Computed values

We ran DFT-LDA on rocksalt calcium selenide and found that its bulk modulus B is 57 GPa. In experiments on it, the bulk modulus is 52 GPa (298 K, isothermal). We ran PBE+D3 on HgIn2Te4 (mercury indium telluride) [I-42m] and found that its bulk modulus B is 29 GPa. Experiment gives it a bulk modulus of 29.9 GPa (defect stannite, single crystal, 77 K or room temperature, ultrasonic pulse superposition). We ran PET-OMAD, Reuss's bound at 300 K, on a structure that the potential relaxed and DFT didn't on boron carbide (B4C) [Cm] and found that its bulk modulus B is 209 GPa. Experiment gives B4C (rhombohedral, R-3m) a bulk modulus of 254 GPa (298 K). We ran SCAN on sodium chlorate (NaClO3) [P2_13] and found that its bulk modulus B is 33 GPa. Experiment gives it a bulk modulus of 25.89 GPa (cubic, 298 K, adiabatic, from single-crystal constants, resonance). When rubidium calcium fluoride (RbCaF3) [Pm-3m] (at the r2SCAN geometry) is calculated with RPA, the bulk modulus B is 55 GPa. Measurements on it find a bulk modulus of 50.33 GPa (perovskite, 298 K, adiabatic, ultrasonic pulse). We ran revTPSS on fcc Ca [Fm-3m] and found that its bulk modulus B is 17 GPa. As measured, it has a bulk modulus of 17.2 GPa (fcc, 298 K, annealed). We ran BEEF-vdW on tetragonal calcium tungstate and found that its bulk modulus B is 68 GPa. In the lab, CaWO4 (I41/a) shows a bulk modulus of 74 GPa (scheelite, powder, ADXRD in diamond-anvil cell). We ran r2SCAN+rVV10 on zincblende copper(I) chloride and found that its bulk modulus B is 61 GPa. Experimentally, it has a bulk modulus of 39.3 GPa (sphalerite). We ran vdW-DF2 on rock-salt RbF [Fm-3m] and found that its bulk modulus B is 29 GPa. As measured, it has a bulk modulus of 28 GPa (adiabatic). When Ti2GaN MAX phase is calculated with r2SCAN+D4, the bulk modulus B is 175 GPa. Experimentally, it has a bulk modulus of 189 GPa (hexagonal, fit to compression data up to about 50 GPa). When indium vanadate-III is calculated with optB86b-vdW, the bulk modulus B is 80 GPa. Experiment gives it a bulk modulus of 69 GPa (powder, synchrotron X-ray diffraction in a diamond-anvil cell). When gadolinium orthoferrite perovskite is calculated with r2SCANh, the bulk modulus B is 197 GPa. In experiments on it, the bulk modulus is 182 GPa (GdFeO3-type perovskite, isothermal, from high-pressure compression). We ran r2SCAN+D3 on zircon-type holmium phosphate and found that its bulk modulus B is 164 GPa. In experiments on HoPO4 (I41/amd), the bulk modulus is 152 GPa (zircon, single crystal, 300 K, high-pressure single-crystal XRD). We ran DFT (PBE) on L12 ZrRh3 [Pm-3m] and found that its bulk modulus B is 212 GPa. When barium manganese fluoride (BaMnF4) [Cmc2_1] is calculated with optB88-vdW, the bulk modulus B is 55 GPa. We ran r2SCAN meta-GGA on wurtzite beryllium oxide and found that its bulk modulus B is 225 GPa. Experimentally, it has a bulk modulus of 220.1 GPa (298 K, isothermal).